First-principles data

compound & space group & case & functional & result & experimental value \\
\hline
Na2LiN3O6 & Cm & neutral Na vacancy, 24-atom cell & DFT-PBEsol & net μ_spin per cell 1 μ_B; maximum local spin moment 0.205 μ_B & - \\
SnSSe & #8 & two-dimensional structure, 2 layers thick & HSE06@PBE & calculated bandgap energy 1.51 eV & SnSSe (alloy, P-3m1): band gap 1.59 eV (nanostructure, diffuse reflectance) \\